First-principles data

Experimentally, FeS (P-62c) has an ordered moment of 3.21 μB (for Fe). With DFT-PBEsol, we obtain for FeS (Fm-3m) (remark: not the ground state) a C44 of 11.69 GPa and a largest local magnetic moment (spin contribution) of 2.479 Bohr magnetons. With PW91, we obtain for WTi₃Si₄ (Pm) (+1% axial strain in the [100] direction) a computed band-gap energy of 0.0 eV. With DFT-PBE, we obtain for CrTiN2 (P4/mmm) (-2% uniaxial strain along [001]) a net spin moment of 0.6 μ_B/atom. Calculations on In₂GaSb₃ (Cc) ((010) biaxial strain, ε = -0.5%) with DFT-r2SCAN yield an average volume per atom of 33 A^3/atom.